DFT (r2SCAN) gives Cr2Sr3O6 (space group I4/mmm, No. 139) a calculated band gap of 0.0 eV.
DFT (PBEsol) predicts that Au2CuPt6La3 (space group C2/m, No. 12) has a longitudinal speed of sound in a polycrystal of 3.462 km/s, a transverse speed of sound in a polycrystal of 1.345 km/s and an elastic Debye temperature of 171.5 K.
GW (G0W0 from r2SCAN) predicts that ordered Ga0.2Al0.8N (space group Immm, No. 71) (at 9 GPa) has a calculated smallest direct gap of 5.534 eV.
DFT (LDA) gives Fe6BGe2 (space group P-62m, No. 189) (remark: doubtful: it includes the strain energy of another functional's geometry) a formation energy of -0.2 eV per atom.
SevenNet-0 (machine-learned potential) gives 2H-silicon carbide (uniaxial strain ∥ [0001]: -1.5%) a volume of 10 Å³ per atom. Experimentally, unstrained SiC (P63mc) has a volume of 10.34 Å³/atom (diffraction).
MS-PBEl gives Ga (space group R-3m) (at 2 GPa) a density of states within about 0.4 eV of the Fermi level of 0.257 states/eV per atom.
Stillinger-Weber (force field) predicts that ordered Cd0.25Hg0.5Zn0.25Te (space group P-4m2, No. 115) ((110)-plane biaxial strain: +2%) has a volume of 33 Å³ per atom.
DFT (r2SCAN) gives HfScGe4 (space group Pm, No. 6) a volume of 18 Å³ per atom.
MACE-MPA-0 (machine-learned potential) gives Cs2TlCl3 (space group Immm) a bulk modulus of 14 GPa.
HSE06+D3 gives ordered HgTeSe1.5S0.5 (space group Cm, No. 8) a volume of 27 Å³ per atom.
rev-vdW-DF2 gives PdTa2 (space group P4/nmm, No. 129) (remark: doubtful: it includes the strain energy of another functional's geometry) a formation energy of -0.3 eV per atom.
DFT (PBEsol) predicts that Ba2NCl (space group R-3m, No. 166) has a volume of 27 Å³ per atom.